Simulation summary

Within r2SCAN+D3(BJ)-ATM, Sc2AlN3 [C2/m] is found to have a computed E_g^dir of 1.706 eV.
Ga2Al3Sb5 [R3m] (at 4 GPa) was studied in hybrid DFT (HSE06), where its computed E_g^dir equals 1.497 eV.
Within r2SCANh, Sr3GaPO3 [P6_3/mmc, no. 194] is found to have a computed E_g^dir of 1.701 eV.
K2LiInF6 [Fm-3m] was studied in optPBE-vdW, where its computed E_g^dir equals 5.378 eV.
Within rev-vdW-DF2, Al2BPAs2 [P3m1] (at 6 GPa) is found to have a computed E_g^dir of 0.580 eV.
ordered CdS0.75Te0.25 [P3m1, no. 156] was studied in B3PW91, where its computed E_g^dir equals 1.063 eV.
Pb3Hg2SSe4 [R3m, no. 160] was studied in HISS, where its computed E_g^dir equals 1.105 eV.
Within hybrid DFT (HSE06), ordered In0.5Al0.5As0.5Sb0.5 [P3m1, no. 156] is found to have a computed E_g^dir of 0.621 eV.
chalcopyrite magnesium silicon arsenide [I-42d, no. 122] ((100) biaxial strain, ε = +0.8%) was studied in DD-r2SCANH, where its computed E_g^dir equals 2.000 eV. Measurements on unstrained MgSiAs2 (I-42d) find a band gap of 1.83 eV.
NaYSeTe [R3m] was studied in DFT-PBEsol, where its computed E_g^dir equals 2.121 eV.
copper tantalum selenide (Cu3TaSe4) [P-43m, no. 215] (using the Cu3AsSe4 cell parameters) was studied in HSE12s, where its computed E_g^dir equals 1.852 eV.
Within HSE06+D3(BJ), In2GaTeSe2 [P3m1, no. 156] (-0.8% [11-20] uniaxial strain) is found to have a computed E_g^dir of 0.809 eV.
ordered Hf0.5Ti0.5O2 [P-42_1m, no. 113] was studied in BLYP, where its computed E_g^dir equals 2.333 eV.
ordered Sc0.25In0.5Al0.25N [R-3m, no. 166] was studied in DD-PBE0, where its computed E_g^dir equals 2.721 eV.
Cs6B2AsP3 [P1, no. 1] was studied in hybrid DFT (HSE06), where its computed E_g^dir equals 2.463 eV.
SiO2 [I-42d] (+3% uniaxial strain along [110]) was studied in HISS, where its computed E_g^dir equals 8.365 eV. Measurements on unstrained SiO2 (P42/mnm) find an optical gap of 8.75 eV (single crystal, 290 K, optical absorption threshold).
Within mTASK, hexagonal lanthana is found to have a computed E_g^dir of 5.860 eV. Experiment gives La2O3 (C-form, Ia-3) an optical gap of 5.6 eV (film, onset of strong absorption, UV absorption edge).
Within DFT-PBEsol, Rb3TeF [Pm-3m, no. 221] ((001) biaxial strain, ε = +1%) is found to have a computed E_g^dir of 2.079 eV.
Within HISS, BaCaBeSb2 [Cmc2_1, no. 36] ((100) biaxial strain, ε = +1.6%) is found to have a computed E_g^dir of 1.153 eV, a strain energy per atom of 3.457 meV per atom and a mean biaxial stress (tension positive) of 1.132 GPa.
Within GW (G₀W₀@PBEsol), GaAl2As3 [P3m1, no. 156] ((11-20) biaxial strain, ε = +1.6%) is found to have a computed E_g^dir of 1.613 eV.
Within hybrid DFT (HSE06), magnesium selenide (MgSe) [R3m, no. 160] is found to have a computed E_g^dir of 3.635 eV. In experiments on MgSe (zinc blende, F-43m), the band gap is 4.05 eV (300 K).
Hf2N2S [Immm, no. 71] was studied in hybrid DFT (HSE06), where its computed E_g^dir equals 3.235 eV.
Within PBE0-1/3, Ba3In4O9 [R-3, no. 148] is found to have a computed E_g^dir of 4.520 eV.
Within SG4, YMg2SbO6 [R3] is found to have a computed E_g^dir of 3.699 eV.